compound & space group & method & cell volume per atom [Å^3/atom] & expt. \\
\hline
AlNiCo₃Ge₃ & R3 & r²SCAN & 12.0 & - \\
LiBa3Ti5Ta3O21 & Cmc21 & r²SCAN & 12.6 & - \\
zincblende Ge₀.₅Si₀.₅ & F4̄3m & HSE & 21.4 & - \\
scheelite-type rubidium perrhenate & - & r²SCAN & 18.8 & - \\
GaBe₂CuSe₄ & I4̄ & r²SCAN+rVV10 & 19.1 & - \\
CdHg₂S₃ & Imm2 & HSE & 25.8 & - \\
Zr₂Ge & P6̄2m & r²SCAN & 20.4 & - \\
CuSb3 & R-3m & r²SCAN+rVV10 & 23.7 & - \\
Ni₁₃Co₃ & Amm2 & r²SCAN & 10.6 & - \\
Ag5Te3 & I4/mcm & r²SCAN+rVV10 & 24.4 & - \\
GaLuO₃ & P6₃cm & r²SCAN+rVV10 & 11.7 & - \\
SrSeO4 & I41/a & r²SCAN+rVV10 & 13.7 & SrSeO4 (P21/c): volume 14.52 Å³/atom (diffraction) \\
Co₇Ge & Pmm2 & r²SCAN & 11.0 & - \\
Ni-diopside (NiCaSi₂O₆) & - & r²SCAN & 10.9 & volume 10.89 Å³/atom (diffraction) \\
Ra₂Ge & Pnma & HSE & 43.3 & - \\
SnZnMgO₄ & P4₁22 & r²SCAN & 11.4 & - \\
Bi₂CaO₄ & C2/m & HSE06+D3 & 16.4 & - \\
protoenstatite (magnesium metasilicate) & - & r²SCAN0 & 10.6 & volume 10.76 Å³/atom (298 K, diffraction) \\
Ta₃HfC₄ & R3̄m & r²SCAN & 11.4 & - \\
Pd5Ge2 & C2/c & r²SCAN & 15.4 & - \\
ilmenite-type calcium metaplumbate & - & r²SCAN+U & 14.5 & - \\
AlHg₂CuS₄ & I4̄2m & HSE & 22.1 & - \\
Sn₄Zr₃Sb₂ & C2 & r²SCAN & 22.8 & - \\
hexagonal boron nitride & - & r²SCAN+rVV10 & 8.8 & volume 9.04 Å³/atom (diffraction) \\